Computed values

Na3As-type Li3P, (11-20) face, 10.6 Å film by DFT-PBE -> conduction band minimum below the vacuum level 3.21 eV
vacancy-ordered double perovskite Cs2PbCl6 (Fm-3m), (110) surface, 7.7 Å film by DFT-PBE -> conduction band minimum below the vacuum level 5.68 eV
In3GaTe2SeS, 2D sheet by DFT (r2SCAN) -> conduction band minimum below the vacuum level 4.17 eV
In2Te5 (Cmc21), sheet, 2 layers by PBE+D3(BJ) -> conduction band minimum below the vacuum level 4.06 eV
chalcopyrite LiInTe2, (110) face, 13.8 Å film by DFT-PBEsol -> conduction band minimum below the vacuum level 4.06 eV
PbCl2-type BaI2, (001) face, 10.6 Å film by DFT-PBEsol -> conduction band minimum below the vacuum level 2.72 eV
rhombohedral Bi2Se3, 2D sheet, 1 layer by PBEsol+D3(BJ) -> conduction band minimum below the vacuum level 5.05 eV
antifluorite Mg2Sn (Fm-3m), (111) face, 7.9 Å film by DFT-PBE -> conduction band minimum below the vacuum level 3.11 eV
Ti2Se3S, sheet by DFT (r2SCAN) -> conduction band minimum below the vacuum level 5.70 eV
PbSiO4 (Pmn21), (100) face, 6.0 Å film by DFT (LDA) -> conduction band minimum below the vacuum level 7.42 eV
CsGaS2-mC16 (C2/c), (001) surface, 5.5 Å film by HSE06@PBE -> conduction band minimum below the vacuum level 1.68 eV
rutile-type ZnF2, (110) face, 6.8 Å film by TPSS -> conduction band minimum below the vacuum level 4.73 eV
ordered SnS1.5Se0.5 (Imm2), (110) face, 15.7 Å film by DFT-PBEsol -> conduction band minimum below the vacuum level 5.35 eV
ordered W0.5Mo0.5O3 (Pm), 2D sheet, 2 layers by optB88-vdW (remark: doubtful) -> conduction band minimum below the vacuum level 8.27 eV
ordered WS1.5Se0.5 (Pmn21), 2D sheet, 1 layer by DFT (LDA) (remark: doubtful) -> conduction band minimum below the vacuum level 3.81 eV
zinc-blende CdS (F-43m), (110) surface, 12.6 Å film by rSCAN -> conduction band minimum below the vacuum level 4.47 eV [experiment: CdS (P63mc): electron affinity 4.8 eV (single crystal, photoemission)]
Bi3SbTe6 (Pm), sheet, 1 layer by DFT (LDA) -> conduction band minimum below the vacuum level 4.63 eV
MgCdZnO3 (P3m1), (11-20) face, 10.1 Å film by HSE06@PBE -> conduction band minimum below the vacuum level 4.32 eV
Na2Mg2SbAs (Pmma), (110) face, 9.0 Å film by DFT (LDA) -> conduction band minimum below the vacuum level 3.46 eV
t-HfO2, (100) face, 8.9 Å film by vdW-DF-cx -> conduction band minimum below the vacuum level 1.70 eV [experiment: HfO2 (phase not stated): electron affinity 2.5 eV]
CsCl, thin (110)-oriented layer, about 14 Å thick by DFT-PBE -> conduction band minimum below the vacuum level 1.00 eV
SnGeSb2Te5 (Cm), (010) face, 6.2 Å film by HSEsol -> conduction band minimum below the vacuum level 3.93 eV
CrO2, (001) film, about 7 Å thick by DFT-PBE -> conduction band minimum below the vacuum level 6.21 eV
InAl2SbAs2 (Imm2), (100) face, 10.5 Å film by DFT (LDA) -> conduction band minimum below the vacuum level 4.46 eV